DFT results

[HSE06] chalcostibite copper antimony disulfide (Pnma, orthorhombic), uniaxial strain ∥ [010]: -1.2%: lattice parameter along the a axis = 6.065 Å, b-axis lattice constant = 3.756 Å, cell parameter along the c axis = 14.63 Å, ρ = 4.972 g cm⁻³, average nearest-neighbour interatomic distance = 2.347 Å, shortest Sb nearest-neighbour distance = 2.428 Å; vs experiment: CuSbS2 (Pnma): a = 6.016, b = 3.797, c = 14.499 Å (diffraction, on the paper's own axes); unstrained CuSbS2 (chalcostibite, Pnma): density = 4.959 g/cm³ (natural mineral, specific gravity)